{"formula": "TaRuS₄", "sg": "P2₁/c", "case": "pressure: 10 GPa", "xc": "r2SCAN meta-GGA", "largest Ta–ligand distance in the first coordination shell [angstrom]": 2.456, "relative change in volume ΔV/V_0 [%]": -6.014}
{"formula": "ordered Nb₀.₅Ta₀.₅VSi₂", "sg": "Pmmm", "xc": "DFT (PBEsol)", "density of states within about 0.2 eV of the Fermi energy [states/eV per atom]": 0.595}
{"formula": "LiSbHf₂O₆", "sg": "I-42m", "xc": "DFT (PBEsol)", "average volume per atom [A^3/atom]": 12.6}
{"formula": "B11 TiCu", "case": "pressure: 2 GPa", "xc": "DFT (PBE)", "frequency of the lowest Γ-point optical mode (negative values denote imaginary frequencies) [1/cm]": 176.7}
{"formula": "chalcopyrite zinc germanium arsenide", "xc": "DFT (PBEsol)", "calculated E_g [eV]": 0.15, "lab value": "band gap = 1.16 eV (chalcopyrite)"}
{"formula": "SnSiO4", "sg": "Cmmm", "case": "+4.5% shear strain between [100] and [010]", "xc": "PET-OMat-S (machine-learned potential)", "frequency of the lowest Γ-point optical mode (negative values denote imaginary frequencies) [1/cm]": 199.5}
{"formula": "magnesia", "case": "pressure: 1.5 GPa", "xc": "TPSS", "electron effective mass [m_0]": 0.36}
{"formula": "Sc2PBr", "sg": "P4/mmm", "xc": "DFT (PBE)", "average volume per atom [A^3/atom]": 18.9}
{"formula": "Ba₂AuGaO₄", "sg": "P4/mmm", "xc": "PBE+D4", "density of states within about 0.2 eV of the Fermi energy [states/eV per atom]": 0.148}
{"formula": "NbSi3C2Ge2", "sg": "P3m1", "xc": "r2SCAN meta-GGA", "remark": "doubtful: it includes the strain energy of another functional's geometry", "ΔE_f [eV per atom]": 0.24}
{"formula": "molybdenum", "xc": "DFT (PBE)", "bulk modulus K [GPa]": 258, "lab value": "bulk modulus = 272.5 GPa (bcc)"}
{"formula": "Se₃Cl₂", "sg": "P2₁/c", "case": "-2.4% axial strain in the [100] direction", "xc": "SCAN", "electron effective mass [m_0]": 0.81}
{"formula": "ordered Ga₀.₅Al₀.₅As", "sg": "P3m1", "xc": "DFT (PBE)", "calculated minimum direct band gap [eV]": 0.599}
{"formula": "NaYAsBr", "sg": "R3m", "case": "pressure: 8 GPa", "xc": "GW (G0W0 from PBE)", "calculated E_g [eV]": 2.30}
{"formula": "Cd₃ZnN", "sg": "Pm-3m", "xc": "DFT-LDA", "calculated E_g [eV]": 0.00}
{"formula": "ordered KTa₀.₅Nb₀.₅O₃", "sg": "Fm-3m", "xc": "DFT (PBEsol)", "E − E(Amm2) [meV atom⁻¹]": 1.06}
{"formula": "SrSnHfTiO₆", "sg": "F-43m", "xc": "DFT (PBEsol)", "average volume per atom [A^3/atom]": 12.7}
{"formula": "Hf₂TiNbN₄", "sg": "Imma", "case": "Imma-type order, 46% pairs of dissimilar atoms", "xc": "PET-MAD-S 1.6 (machine-learned potential)", "average volume per atom [A^3/atom]": 10.9}
{"formula": "α-zirconium", "xc": "CHGNet 0.3.0 (machine-learned potential)", "isotropic shear modulus μ (Hill approximation) [GPa]": 9.27, "Young's modulus (Voigt–Reuss–Hill average) [GPa]": 26.91, "E − E(P6/mmm) [meV atom⁻¹]": -28.28, "isotropic Poisson ratio (VRH)": 0.452, "longitudinal wave velocity of the polycrystalline aggregate [km/s]": 4.054, "polycrystalline shear wave velocity [km/s]": 1.198, "lab value": "shear modulus = 34.8 GPa (polycrystal, 293 K, annealed high-purity rod), Young's modulus = 90 GPa, Poisson's ratio = 0.33 (298 K, crystal bar), longitudinal speed of sound = 4.65 km/s (polycrystal, 293 K), transverse speed of sound = 2.403 km/s (polycrystal, 298 K, ultrasonic)"}
{"formula": "ordered MoSe₁.₅Te₀.₅", "sg": "P3m1", "case": "(0001)-plane biaxial strain: -3%", "xc": "PET-OMAD-S+D3(BJ) (machine-learned potential)", "average volume per atom [A^3/atom]": 18.8}
{"formula": "HfSn₃S₈", "case": "ultrathin sheet", "xc": "rSCAN", "calculated minimum direct band gap [eV]": 1.615}
{"formula": "ordered GeS₀.₅Se₀.₅", "sg": "Pmn2₁", "xc": "GW (G0W0 from PBE)", "calculated E_g [eV]": 1.38, "lab value": "GeS0.5Se0.5 (alloy, Pnma): band gap = 1.38 eV (polarised absorption and photoreflectance)"}
{"formula": "cubic rubidium hexabromostannate", "xc": "HSE06@PBE", "calculated minimum direct band gap [eV]": 2.199}
{"formula": "AuCu₃Sn₄", "sg": "C2", "case": "(001)-plane biaxial strain: +1%", "xc": "r²SCAN+rVV10", "calculated E_g [eV]": 0.00}